Within DFT (LDA), B20 PdGa is found to have a heat of formation of -0.70 eV atom⁻¹. Experiment gives it a formation enthalpy of -143 kJ/mol (give or take 0.024, by high-temperature direct synthesis calorimetry).
Within MS2, B2 LaMg (Pm-3m) is found to have a heat of formation of -0.13 eV atom⁻¹. When it is measured, the formation enthalpy is -24.3 kJ/mol (298 K).
Within DFT-r2SCAN, α-Ta5Si3 is found to have a heat of formation of -0.66 eV atom⁻¹. As measured, it has a formation enthalpy of -76 kcal/mol (298 K).
C14 ZrAl2 (P63/mmc) was studied in BLYP, where its heat of formation equals -0.51 eV atom⁻¹. As measured, it has a formation enthalpy of -162 kJ/mol, or -0.5597 eV/atom (Knudsen effusion).
Within PBE0, InPS4 (I-4) is found to have a heat of formation of -0.47 eV atom⁻¹.
TbB2 (P6/mmm) was studied in BEEF-vdW, where its heat of formation equals -0.55 eV atom⁻¹.
B2 ScCu was studied in DFT-r2SCAN, where its heat of formation equals -0.27 eV atom⁻¹.
Within B3LYP, zincospiroffite (Zn2Te3O8) (remark: it relaxed far from the starting structure) is found to have a heat of formation of -1.20 eV atom⁻¹. As measured, it has a formation enthalpy of -1722 kJ/mol (powder, 298.15 K, acid-solution calorimetry in 5 N HCl).